Task: estimate the r2SCAN+D3(BJ) result for sodium niobate (No. 221) (at 4 GPa).
Answer: volume per atom 12.0 Å^3/atom
When NaNbO3 (Pm-3m) at ambient pressure is measured, the volume is 12.24 Å³/atom (diffraction).

Task: estimate the DFT-LDA result for LaTlS2 (R-3m).
Answer: directional harmonic mean hole mass ⟨1/m$_{h}$*⟩⁻¹ 0.367 m_0

Q: What does MACE-MPA-0+D3(BJ) (machine-learned potential) give for LiSbS$_{2}$ (No. 62)?
A: The E$_{f}$ is -0.81 eV atom⁻¹.

Task: estimate the BEEF-vdW result for rhombohedral Bi (R-3m) (+0.75% shear strain between [1-100] and [11-20]) (remark: doubtful: the k-mesh, or the interpolation on it, may be too coarse).
Answer: density of electronic states g(E) within roughly 0.2 eV on either side of the Fermi level 0.110 states/eV per atom

Q: What does r2SCANh give for C5H13O3P (P21/c) (at 1 GPa)?
A: The calculated band gap is 6.71 eV.

Q: What does DFT (r2SCAN) give for cubic TaBiBa$_{2}$O$_{6}$ (No. 225) (at 10 GPa)?
A: The volume per atom is 15.0 Å^3/atom.

Q: What does DFT (PBEsol) give for Mn$_{6}$CrTa$_{5}$ (No. 71)?
A: The volume per atom is 13.5 Å^3/atom.

Q: What does PET-OMAD-S (machine-learned potential) give for Co$_{2}$IrRu$_{3}$Nb$_{2}$ (No. 25) (at 5 GPa)?
A: The volume per atom is 13.2 Å^3/atom.

Task: estimate the DFT (PBEsol) result for MnLiKO$_{2}$ (No. 12) (FM) (remark: doubtful: the gap is so narrow that the bands may be inverted).
Answer: average electron effective mass 0.35 m_0

Q: What does DFT (r2SCAN) give for ordered Na$_{0.25}$Li$_{0.75}$O (No. 2) (ordering with P$\bar{1}$ symmetry, 56% of pairs unlike) (remark: doubtful: the cells may differ in a second way, such as a distortion that only some of them made, so their differences needn't come from the stated change)?
A: The energy relative to the ordered Cm structure is -38.97 meV atom⁻¹.

Q: What does DFT (PBEsol) give for Ir$_{3}$NbV$_{2}$ (No. 123)?
A: The volume per atom is 14.1 Å^3/atom.

Task: estimate the N12-SX result for tantalum phosphide (No. 225).
Answer: volume per atom 15.9 Å^3/atom